First-principles data

NbWS2Se2 (Pm)
functional: HSE06+D3(BJ)
theoretical electronic band gap: 0.00 eV

Li-Ti-Pt-Ga compound LiTiPtGa (F-43m)
functional: DFT-LDA
theoretical electronic band gap: 1.15 eV

n-decane (C10H22)
functional: rVV10
theoretical electronic band gap: 6.45 eV

Fe4Co4SiGe3 (Pm)
functional: HSE12s
theoretical electronic band gap: 0.00 eV

Mg4Sn3 (Immm)
functional: HISS
theoretical electronic band gap: 0.00 eV

Zr-In-Cd-Ga compound Zr8In4Cd3Ga (I4/mmm), -0.5% uniaxial strain along [001]
functional: r²SCAN
theoretical electronic band gap: 0.00 eV

Ga4NPAs2 (P-4m2)
functional: TASK
theoretical electronic band gap: 0.88 eV

FeTe (iron monotelluride) (P6_3/mmc)
functional: SCAN
theoretical electronic band gap: 0.00 eV

SbOBr (antimonyl bromide) (P4/nmm), +3% biaxial strain in the (001) plane
functional: r2SCAN+D3(BJ)
theoretical electronic band gap: 1.52 eV

Sr2SnO4 (distrontium stannate) (P4_2/ncm), +3.6% biaxial strain in the (001) plane
functional: r²SCAN
theoretical electronic band gap: 3.17 eV
observed: unstrained Sr2SnO4 (Cmce): optical gap 4.6 eV (roughly, at an unstated temperature, by optical absorption)

Ga2SbAs (P-6m2), on the lattice of Al2SbAs
functional: DFT-LDA
theoretical electronic band gap: 0.00 eV
observed: unstrained GaAs0.5Sb0.5 (alloy, F-43m): band gap 0.81 eV

AmP (americium monophosphide) (R-3m)
functional: PBEsol+SOC
remark: not the ground state
theoretical electronic band gap: 0.00 eV

Cu6InO8 (copper indium oxide) (Fm-3m)
functional: DFT-LDA
theoretical electronic band gap: 0.00 eV

Ag2BiSbO4 (C2)
functional: GGA-PBEsol
theoretical electronic band gap: 0.82 eV

Ti2CrRuN4 (P-6m2)
functional: WC
theoretical electronic band gap: 0.00 eV

Pb2Cd2S3Te (P4mm)
functional: HSE
theoretical electronic band gap: 0.57 eV

HfSn2S6, sheet
functional: HSE06@PBE
theoretical electronic band gap: 1.93 eV

C13H11Br2N2Sb (Cm), -0.8% biaxial strain in the (001) plane
functional: HSE
theoretical electronic band gap: 2.99 eV

CoCl3 (cobaltic chloride) (R-3)
functional: QSGW
theoretical electronic band gap: 4.78 eV

ZrAgGe (zirconium silver germanide) (I4/mmm), on the lattice of ZrCuGe
functional: GGA-PBEsol
theoretical electronic band gap: 0.00 eV

LaRu2SiP (I4mm), on the lattice of SrRu2SiP
functional: HSE
theoretical electronic band gap: 0.00 eV

GeSi2 (P3m1)
functional: HSEsol
theoretical electronic band gap: 1.00 eV

Ba-Pt-Li compound Ba4PtLi (C2/m)
functional: HSE
theoretical electronic band gap: 0.00 eV

Ba3MgFe2O9 (P-3m1)
functional: HSE
theoretical electronic band gap: 1.11 eV